DFT results

Compound; Space group; Case; experiment; Functional; Remark; Result
Ga5N2P3; #44; -; -; PBEsol; -; density of states within about 0.2 eV of the Fermi level 0.008 states/eV per atom
Li13Ge5; #164; -; -; r2SCAN; -; formation energy -0.39 eV/atom
CdRh2O4; Fd-3m; -; -; revPBE; -; computed band gap 0.79 eV
CaPbZr2O6; #25; -; -; PBE+U; -; computed band gap 3.28 eV
GaAl3P2As2; #6; uniaxial strain ε = +2.4% along [001]; -; PBEsol; -; lowest optical phonon at the zone centre (negative if imaginary) 71.02 cm⁻¹
chromium trioxide; #40; uniaxial strain ε = +1.5% along [001]; unstrained CrO3 (Ama2): volume = 14.71 Å³/atom (diffraction); PET-OMAD-S+D3(BJ) (machine-learned potential); -; volume 13.9 Å³/atom
3C-silicon carbide; #216; ε_biax = -0.5% in the (001) plane; -; PW91; -; "energy relative to the unstrained cell 0.655 meV/atom; mean in-plane stress, positive in tension -2.192 GPa"
ZnCd3O4; P-43m; +2.25% uniaxial strain along [001]; -; PW91; -; "energy relative to the unstrained cell 0.778 meV/atom; uniaxial stress, positive in tension 0.771 GPa"
MgHfTa2O8; #3; -; -; PBE; doubtful: it includes the strain energy of another functional's geometry; formation energy -3.05 eV/atom
AgCuAl6; P-6m2; at 2.5 GPa; -; PET-OMAD-S (machine-learned potential); -; volume 16.2 Å³/atom
TaMnCoAl; F-43m; +1.5% uniaxial strain along [110]; -; PW91; -; "energy relative to the unstrained cell 2.706 meV/atom; uniaxial stress, positive in tension 4.493 GPa"
Cd4Pb2S3Se3; P3m1; -; -; PBE; -; computed band gap 1.22 eV
MgCdZn2S4; #6; -; -; PET-OMAD-S+D3(BJ) (machine-learned potential); -; bulk modulus 70 GPa
GdTiO2S; #123; -; -; MACE-MPA-0 (machine-learned potential); -; bulk modulus 132 GPa
InAlAsSb; #6; uniaxial strain ε = +2.25% along [100]; -; PBE+D3; -; volume 29.6 Å³/atom
K2Sr3La2O7; #71; uniaxial strain ε = +2.4% along [100]; -; PET-OMAD-S (machine-learned potential); -; volume 18.2 Å³/atom